According to DFT (LDA), Hg2CdTe3 in C2 (+1.2% biaxial strain parallel to (001)) has a mean atomic volume of 30 Å^3/atom. According to PET-OMAD-S (machine-learned potential), HfRu3AlN3 in P-6m2 has a mean atomic volume of 12 Å^3/atom. At the DFT (LDA) level, ordered Sn0.875Ge0.125 in P-43m shows a mean atomic volume of 33 Å^3/atom. At the DFT-PBE level, manganese distannide in I4/mcm (under uniaxial strain of +0.5% in the [100] direction) shows a mean atomic volume of 20 Å^3/atom. In the lab, unstrained MnSn2 (I4/mcm) shows a volume of 20.13 Å³/atom (diffraction). At the PET-OMAD-S (machine-learned potential) level, KLaTi2O6 in Pmm2 shows a mean atomic volume of 12 Å^3/atom. According to rev-vdW-DF2, indium monoantimonide in P4/nmm has a mean atomic volume of 28 Å^3/atom. In the lab, InSb (F-43m) shows a volume of 33.98 Å³/atom (diffraction). At the PET-OMat-S (machine-learned potential) level, TaNbCN in Pmm2 shows a mean atomic volume of 11 Å^3/atom. At the SCAN level, AgInPCl in P-6m2 (P = 4 GPa) shows a mean atomic volume of 24 Å^3/atom. At the PET-MAD-S 1.6 (machine-learned potential) level, Hf3Mo3C2N4 in P3m1 shows a mean atomic volume of 11 Å^3/atom. At the DFT (LDA) level, SnF4 in I4/mmm shows a mean atomic volume of 12 Å^3/atom. Experiment gives it a volume of 13.01 Å³/atom (diffraction). At the PET-OMat-S (machine-learned potential) level, Co2Pd2SiGe in P3m1 (remark: doubtful: it relaxed to a cell whose proportions differ from the given one's by over 8%) shows a mean atomic volume of 14 Å^3/atom. According to SevenNet-0+D3(BJ) (machine-learned potential), HfZr3S2Se6 in Pm (under uniaxial strain of -3% in the [010] direction) has a mean atomic volume of 23 Å^3/atom. According to PET-OMat-S (machine-learned potential), TaZr2NbO8 in P-4m2 has a mean atomic volume of 11 Å^3/atom. At the PBEsol+D3(BJ) level, zincblende aluminum monophosphide shows a mean atomic volume of 20 Å^3/atom. According to PET-OMat-S (machine-learned potential), CrNiTe2 in R3m has a mean atomic volume of 26 Å^3/atom. According to GFN1-xTB (tight binding), ordered Zr0.125Ti0.875N in C2/m (-0.5% biaxial strain parallel to (001)) has a mean atomic volume of 9 Å^3/atom. According to MACE-MPA-0 (machine-learned potential), PtNi3SiGe3 in Pm has a mean atomic volume of 14 Å^3/atom. At the PET-OMat-S (machine-learned potential) level, Ba3ZrHf2O9 in P4/mmm (-0.5% biaxial strain parallel to (001)) shows a mean atomic volume of 15 Å^3/atom. At the DFT-PBE level, Ta2NbSi6 in C222 shows a mean atomic volume of 15 Å^3/atom. According to PET-MAD-S 1.6 (machine-learned potential), MgZn2O3 in Imm2 (under uniaxial strain of +2% in the [010] direction) has a mean atomic volume of 12 Å^3/atom. According to DFT (r2SCAN), HfNb2TiO8 in Pm (under uniaxial strain of +2.4% in the [100] direction) has a mean atomic volume of 12 Å^3/atom. According to PET-OMAD-S (machine-learned potential), ordered Sn1.5Ge1.5N4 in C2 has a mean atomic volume of 13 Å^3/atom. According to PBE+U, MgMn5O7F in R3m has a mean atomic volume of 12 Å^3/atom. According to DFT (r2SCAN), zirconium(IV) silicate in F-43m has a mean atomic volume of 23 Å^3/atom. As measured, ZrSiO4 (I41/amd) has a volume of 10.94 Å³/atom (diffraction).